{"formula": "Si4TaTi", "sg": "No. 11", "case": "(010) slab, 3.6 Å film", "xc": "RPBE", "vacuum work function [eV]": 4.1}
{"formula": "AsHg2I", "sg": "No. 160", "case": "(11-20) slab, 9.0 Å film", "xc": "GGA-PBE", "remark": "doubtful: it includes the strain energy of another functional's geometry", "specific surface energy [J m⁻²]": 0.2}
{"formula": "SSeW", "sg": "No. 187", "case": "neutral vacant S site (site 2 of 2), 48-atom cell", "xc": "r2SCAN+rVV10", "computed widest gap in the density of states around EF [eV]": 0.398, "computed energy separation between the highest filled and lowest empty states [eV]": 0.398, "experiment": "SSeW (P3m1): optical gap 1.84 eV (film, 1 layer, photoluminescence band centre)"}
{"formula": "D019 Mg3Sn", "case": "(0001) slab, 7.8 Å film", "xc": "GGA-PBE", "remark": "doubtful", "DOS near EF (about ±0.2 eV) [states/eV per atom]": 0.568}
{"formula": "Ba2O3Pd", "case": "film, in (100) orientation,, about 10 Å thick, with Pb for the outermost Ba", "xc": "r²SCAN", "vacuum work function [eV]": 4.1}
{"formula": "α-GeSe", "sg": "No. 62", "case": "2D sheet, 1 layer", "xc": "PET-OMAD-S (machine-learned potential)", "remark": "doubtful: it includes the strain energy of another functional's geometry", "ΔEf [eV atom⁻¹]": -0.2}
{"formula": "NbFeSb", "sg": "F-43m", "xc": "r²SCAN", "ΔEf [eV atom⁻¹]": -0.3}
{"formula": "Al3InP2Sb2", "sg": "Cm", "case": "(010) surface, 6.3 Å film", "xc": "r²SCAN", "VBM depth below vacuum [eV]": 5.4}
{"formula": "CuScSe2", "sg": "I-42d", "case": "Cd substituting for Sc, 25% Cd", "xc": "r²SCAN", "lattice parameter along the a axis [Å]": 5.708, "unit-cell parameter c [Å]": 11.96, "mean distance between the dopant and its 4 nearest neighbours [Å]": 2.648, "relative change in volume per atom [%]": 0.340}
{"formula": "CN2Ti3", "sg": "No. 71", "xc": "PET-OMat-S (machine-learned potential)", "minimum optical phonon frequency ω_min at the Γ point (imaginary modes negative) [cm-1]": 236.4}
{"formula": "Au2InLu", "sg": "No. 225", "case": "(110) slab, 4.9 Å film", "xc": "GGA-PBEsol", "vacuum work function [eV]": 4.0}
{"formula": "InPb", "sg": "No. 12", "case": "(010) slab, 6.9 Å film", "xc": "GGA-PBEsol", "vacuum work function [eV]": 3.9}
{"formula": "In3GaAs2Sb2", "sg": "Cm", "case": "(010) surface, 11.0 Å film", "xc": "HSE", "computed E_gap [eV]": 1.1}
{"formula": "AlGa2N3", "sg": "Imm2", "case": "(100) surface, 6.3 Å film", "xc": "HSE06@PBE", "EA [eV]": 3.5}
{"formula": "Mo3CrN4", "sg": "P-6m2", "case": "(11-20) surface, 7.0 Å film", "xc": "PET-OMat-S (machine-learned potential)", "specific surface energy [J m⁻²]": 2.1}
{"formula": "rock salt NZr", "case": "(110) slab, 6.5 Å film", "xc": "optB88-vdW", "DOS near EF (about ±0.2 eV) [states/eV per atom]": 0.500}